{"compound": "SnSSe", "space_group": "P21/m", "method": "PBE+D3(BJ)", "mean atomic volume [Å³/atom]": 24.0}
{"compound": "Al2AsSb", "space_group": "F-43m", "method": "r2SCAN+D3(BJ)", "hole conductivity effective mass (directional harmonic mean) [m₀]": 0.223}
{"compound": "Ba3SrNb2O9", "space_group": "P63/mmc", "system": "+0.75% axial strain in the [1-100] direction", "method": "DFT (PBEsol)", "mean atomic volume [Å³/atom]": 16.5, "experimental value": "unstrained Ba3SrNb2O9 (P63/mmc): volume 16.33 Å³/atom (diffraction)"}
{"compound": "LaTiO2S", "space_group": "P4/mmm", "method": "DFT (PBEsol)", "DOS within ~0.2 eV of EF [states/eV per atom]": 0.387}
{"compound": "zincite (zinc oxide)", "method": "PW91", "hole conductivity effective mass (directional harmonic mean) [m₀]": 0.485, "experimental value": "hole mass 0.59 m_e (wurtzite, single value)"}
{"compound": "boron arsenide (BAs)", "system": "two-dimensional structure", "method": "HSEsol", "computed electronic band gap [eV]": 1.18}
{"compound": "Li3Ag", "space_group": "Fm-3m", "system": "biaxially strained by +1.6% in the (001) plane", "method": "r2SCAN meta-GGA", "mean atomic volume [Å³/atom]": 16.9}
{"compound": "Sr2HfTiO6", "space_group": "P4/m", "system": "biaxially strained by +0.75% in the (001) plane", "method": "MACE-MPA-0 (machine-learned potential)", "energy relative to the unstrained structure [meV atom⁻¹]": 1.336, "mean biaxial stress (tension positive) [GPa]": 2.158}
{"compound": "cubic strontium titanate", "space_group": "Pm-3m", "method": "PET-OMat-S (machine-learned potential)", "remark": "without LO-TO splitting", "highest optical phonon frequency at Γ [cm^-1]": 509, "experimental value": "highest zone-centre phonon 546.1 cm⁻¹ (cubic perovskite, single crystal, 300 K, FTIR reflectivity)"}
{"compound": "TiSi3O8", "space_group": "C2", "method": "SevenNet-0 (machine-learned potential)", "mean atomic volume [Å³/atom]": 18.1}
{"compound": "Zn2SeTe", "space_group": "P3m1", "method": "SCAN", "CBM effective mass [m₀]": 0.12}
{"compound": "inverse perovskite Sc3AlN", "method": "DFT (PBEsol)", "mean atomic volume [Å³/atom]": 16.8}
{"compound": "SnSiO4", "space_group": "Pc", "system": "(001) in-plane biaxial strain of +2%, no out-of-plane cell relaxation", "method": "r2SCAN meta-GGA", "remark": "doubtful", "hole conductivity effective mass (directional harmonic mean) [m₀]": 4.073}
{"compound": "Ti2Si3C5", "space_group": "R3m", "system": "+1.6% axial strain in the [1-100] direction", "method": "DFT (PBEsol)", "CBM effective mass [m₀]": 0.70}
{"compound": "wurtzite silicon carbide", "system": "(0001) in-plane biaxial strain of +1%, no out-of-plane cell relaxation", "method": "DFT (PBE)", "average nearest-neighbor distance [Å]": 1.908, "min. C–1NN distance [Å]": 1.908, "longest center-to-vertex distance in the C coordination polyhedron [Å]": 1.912}
{"compound": "CsRbSn2I6", "space_group": "P4/mmm", "method": "DFT (PBE)", "remark": "doubtful: it includes the strain energy of another functional's geometry", "ΔEf [eV per atom]": -1.02}